formula  symmetry  case  functional  result  experiment
tetragonal MgCdSe2  P-4m2, No. 115  (001) in-plane biaxial strain of -3.6%  MACE-MPA-0 (machine-learned potential)  average volume per atom 28 Å3/atom  -
trigonal In3Al2GaSb6  P31m, No. 157  (0001) in-plane biaxial strain of +1.5%  HSE06  average volume per atom 33 Å3/atom  -
hexagonal FeNi5  P-62m, No. 189  -  MACE-MPA-0 (machine-learned potential)  Voigt–Reuss–Hill shear modulus 86.95 GPa; Young's modulus (Voigt–Reuss–Hill average) 227.7 GPa; elastic stiffness coefficient c11 328.5 GPa; elastic stiffness coefficient c12 157.6 GPa; elastic stiffness coefficient c13 111.4 GPa; elastic stiffness coefficient c33 375.6 GPa  -
rhombohedral PdCdF6  R-3, No. 148  -  PET-OMAD-S (machine-learned potential)  average volume per atom 14 Å3/atom  volume = 13.40 Å³/atom (diffraction)